formula & symmetry & case & method & remark & result & experimental value \\
\hline
Pt$_{2}$Ni$_{9}$Ge & P4/mmm, tetragonal & - & r2SCAN+rVV10 & - & D(E) averaged from about 0.4 eV below to about 0.4 eV above E$_{F}$ 0.985 states/eV per atom; near-E$_{F}$ spin polarization -59.14 %; maximum site-projected spin moment 0.889 μ_B & - \\
TaW$_{3}$S$_{7}$Te & P3m1, trigonal & - & HSE06+D3(BJ) & - & D(E) averaged from about 0.4 eV below to about 0.4 eV above E$_{F}$ 0.157 states/eV per atom & - \\
MnAl$_{6}$ & Cmcm, orthorhombic & -0.8% uniaxial strain along [010] & HSE & - & D(E) averaged from about 0.4 eV below to about 0.4 eV above E$_{F}$ 0.211 states/eV per atom; E$_{strain}$ 0.594 meV/atom; longitudinal stress in uniaxial tension (+) or compression (−) -1.570 GPa & - \\
TaPd9Ga2 & I4/mmm & I4/mmm order with 67% unlike pairs & GGA-PBEsol & - & D(E) averaged from about 0.4 eV below to about 0.4 eV above E$_{F}$ 0.459 states/eV per atom; frequency of the highest optical mode at Γ in the computed cell 254.9 cm⁻¹; energy relative to the ordered P4/mmm structure 19.91 meV/atom & - \\
HgScAu & P6$_{3}$/mmc, hexagonal & - & r²SCAN & - & D(E) averaged from about 0.4 eV below to about 0.4 eV above E$_{F}$ 0.525 states/eV per atom; energy relative to the P-62m phase -27.65 meV/atom & - \\
Mg$_{2}$MnGa$_{3}$ & R-3m, rhombohedral & - & r²SCAN & - & D(E) averaged from about 0.4 eV below to about 0.4 eV above E$_{F}$ 0.302 states/eV per atom; maximum site-projected spin moment 3.159 μ_B & - \\
W$_{4}$Cr$_{9}$ & R-3m, rhombohedral & - & HSE & - & D(E) averaged from about 0.4 eV below to about 0.4 eV above E$_{F}$ 0.686 states/eV per atom & - \\
CrGeAl$_{2}$ & I4/mmm, tetragonal & at 10 GPa & r²SCAN & - & D(E) averaged from about 0.4 eV below to about 0.4 eV above E$_{F}$ 0.385 states/eV per atom; maximum site-projected spin moment 2.409 μ_B & - \\
GeSeS & P4/mbm, tetragonal & - & HSE & - & D(E) averaged from about 0.4 eV below to about 0.4 eV above E$_{F}$ 0.045 states/eV per atom & - \\
CuV$_{4}$AlTe$_{8}$ & P-42m, tetragonal & - & GGA-PBEsol & - & D(E) averaged from about 0.4 eV below to about 0.4 eV above E$_{F}$ 0.609 states/eV per atom; near-E$_{F}$ spin polarization 96.58 %; maximum site-projected spin moment 2.003 μ_B & - \\
Cd$_{3}$W$_{2}$N$_{6}$ & I4/mmm, tetragonal & - & TASK & - & D(E) averaged from about 0.4 eV below to about 0.4 eV above E$_{F}$ 0.078 states/eV per atom & - \\
tetragonal spinel ZnV$_{2}$O$_{4}$ & - & - & MS-B86bl & - & D(E) averaged from about 0.4 eV below to about 0.4 eV above E$_{F}$ 0.424 states/eV per atom; maximum site-projected spin moment 1.734 μ_B & ordered moment 0.65 μB (for V, 1.8 K, neutron powder diffraction) \\
Ti$_{9}$Zn$_{3}$CN$_{2}$ & P-3m1, trigonal & - & GGA-PBEsol & - & D(E) averaged from about 0.4 eV below to about 0.4 eV above E$_{F}$ 0.650 states/eV per atom & - \\
CdFe3N4 & Pc & on the lattice of MnFe3N4 & GGA-PBEsol & - & D(E) averaged from about 0.4 eV below to about 0.4 eV above E$_{F}$ 0.553 states/eV per atom & - \\
W3TaS8 & P-6m2 & - & SG4 & - & D(E) averaged from about 0.4 eV below to about 0.4 eV above E$_{F}$ 0.186 states/eV per atom & - \\
Sn$_{4}$SSe$_{6}$Te & P3m1, trigonal & +3% uniaxial strain along [11-20] & rVV10 & - & D(E) averaged from about 0.4 eV below to about 0.4 eV above E$_{F}$ 0.271 states/eV per atom; E$_{strain}$ 4.713 meV/atom; longitudinal stress in uniaxial tension (+) or compression (−) 1.722 GPa & - \\
Ba$_{2}$CoB$_{2}$O$_{6}$ & R-3m, rhombohedral & +3.6% biaxial strain in the (0001) plane, other dimensions held & DFT-LDA & doubtful: the average over energy may be far from the value at the Fermi level itself, and can even change the other way & D(E) averaged from about 0.4 eV below to about 0.4 eV above E$_{F}$ 0.352 states/eV per atom & - \\
Nb4Ru4CN3 & Pmm2 & - & r²SCAN & - & D(E) averaged from about 0.4 eV below to about 0.4 eV above E$_{F}$ 0.595 states/eV per atom; energy relative to the ordered I4mm structure -3.448 meV/atom & - \\
Pt$_{5}$Al$_{7}$ & Amm2, orthorhombic & - & r²SCAN & - & D(E) averaged from about 0.4 eV below to about 0.4 eV above E$_{F}$ 0.316 states/eV per atom & - \\
Ge$_{13}$C & Imm2, orthorhombic & - & r²SCAN & - & D(E) averaged from about 0.4 eV below to about 0.4 eV above E$_{F}$ 0.056 states/eV per atom & - \\
Sn2Sb3O10 & C2/m & - & GGA-PBEsol & - & D(E) averaged from about 0.4 eV below to about 0.4 eV above E$_{F}$ 0.193 states/eV per atom & - \\
CoAg2Cu3Sn6 & P3m1 & - & MVS & - & D(E) averaged from about 0.4 eV below to about 0.4 eV above E$_{F}$ 0.392 states/eV per atom & - \\
Pd$_{3}$Ni$_{3}$Ag$_{2}$AuSn$_{6}$ & R3, rhombohedral & -2% biaxial strain in the (10-10) plane & HSEsol & - & D(E) averaged from about 0.4 eV below to about 0.4 eV above E$_{F}$ 0.261 states/eV per atom; E$_{strain}$ 9.029 meV/atom; average in-plane stress (tensile positive) -4.664 GPa & - \\
MgTi$_{2}$O$_{4}$ & Fd-3m, cubic & +1.2% uniaxial strain along [111] & GGA-PBEsol & - & D(E) averaged from about 0.4 eV below to about 0.4 eV above E$_{F}$ 0.581 states/eV per atom; E$_{strain}$ 0.824 meV/atom; longitudinal stress in uniaxial tension (+) or compression (−) 2.222 GPa & - \\
Ni$_{5}$Cu$_{4}$Sn$_{2}$Sb & P3m1, trigonal & - & vdW-DF3-opt1 & - & D(E) averaged from about 0.4 eV below to about 0.4 eV above E$_{F}$ 0.558 states/eV per atom & - \\
La6SbBi5 & C2/m & +1.5% uniaxial strain along [100], other dimensions held & vdW-DF & - & D(E) averaged from about 0.4 eV below to about 0.4 eV above E$_{F}$ 0.191 states/eV per atom & - \\
niobium disulfide & Pa-3, cubic & - & rVV10 & - & D(E) averaged from about 0.4 eV below to about 0.4 eV above E$_{F}$ 1.050 states/eV per atom; Voigt–Reuss–Hill shear modulus 33.94 GPa; isotropic Young's modulus in the Voigt–Reuss–Hill (VRH) scheme 92.80 GPa; energy relative to the R3m phase 353.4 meV/atom; ν$_{H}$ 0.367; polycrystalline longitudinal sound velocity 5.999 km/s & - \\
Pd$_{3}$PtNi$_{6}$ & Pm, monoclinic & Pm order with 54% unlike pairs & HISS & - & D(E) averaged from about 0.4 eV below to about 0.4 eV above E$_{F}$ 0.258 states/eV per atom; near-E$_{F}$ spin polarization -20.68 %; maximum site-projected spin moment 1.378 μ_B & - \\
WNbSi$_{4}$C$_{6}$ & P3m1, trigonal & - & GGA-PBEsol & - & D(E) averaged from about 0.4 eV below to about 0.4 eV above E$_{F}$ 0.331 states/eV per atom & - \\
NiSiP$_{2}$ & R3m, rhombohedral & - & GGA-PBEsol & - & D(E) averaged from about 0.4 eV below to about 0.4 eV above E$_{F}$ 0.393 states/eV per atom; energy relative to the ordered P-4m2 structure 28.90 meV/atom & - \\
InB$_{7}$P$_{6}$As$_{2}$ & P3m1, trigonal & -1.6% biaxial strain in the (0001) plane & SCAN & - & D(E) averaged from about 0.4 eV below to about 0.4 eV above E$_{F}$ 0.099 states/eV per atom & - \\
Hf$_{3}$TaAl$_{2}$C$_{2}$ & P-3m1, trigonal & P-3m1 order with 17% unlike pairs & GGA-PBEsol & - & D(E) averaged from about 0.4 eV below to about 0.4 eV above E$_{F}$ 0.316 states/eV per atom; energy relative to the ordered P3m1 structure 0.224 meV/atom & - \\